Formula	Space group	System	Method	Remark	VBM depth below vacuum [eV]	lab value
Mg5CdO6 (100)	C2/m, #12	slab thickness = 9.2 Å	PBE+D3	-	4.6	-
chalcopyrite CuGaS2	I-42d	(110) surface, 9.5 Å film	DFT (PBE)	-	5.4	-
Cu2GaBSe4 (100)	I-4, #82	slab thickness = 10.8 Å	DFT-LDA	-	5.5	-
HfSSe	-	freestanding sheet	DFT (PBE)	-	5.9	-
rhombohedral bismuth selenide	R-3m, #166	freestanding sheet, 2-layer stack	PBE+D3(BJ)	-	5.6	-
AlN	-	(110) film, about 11 Å thick	rSCAN	-	5.9	-
α-PbO2-type tin dioxide (001)	-	slab thickness = 5.3 Å	r2SCAN meta-GGA	-	7.7	SnO2 (P42/mnm): ionisation energy = 8.6 eV
GeSiN2O	P21	(001) surface, 14.4 Å film	r2SCAN+D3(BJ)-ATM	-	6.7	-
ordered Zr0.5Ti0.5O2 (001)	P2/c, #13	slab thickness = 7.7 Å	DFT (PBE)	-	6.2	-
orthorhombic germanium selenide	-	freestanding sheet, 4-layer stack	rVV10	-	4.8	GeSe (orthorhombic (GeS-type, Pnma)): ionisation energy = 5.47 eV (photoemission)
Li2AgBr3 (010)	C2/m, #12	slab thickness = 12.0 Å	PBE0@PBE	-	7.4	-
beta-silicon nitride (0001)	P63/m, #176	slab thickness = 7.3 Å	DFT (PBEsol)	-	5.8	-
CuPt-ordered Ga0.5Al0.5As (11-20)	-	slab thickness = 12.0 Å	HSE06@PBE	-	5.5	-
MgSn3O4	-	freestanding sheet	PBE+D3	doubtful	5.1	-
GaB3N3As	Cm, #8	freestanding sheet, 1-layer	r2SCAN meta-GGA	doubtful	3.4	-
P-gold(I) bromide	-	freestanding sheet, 5-layer stack	DFT-LDA	-	5.5	-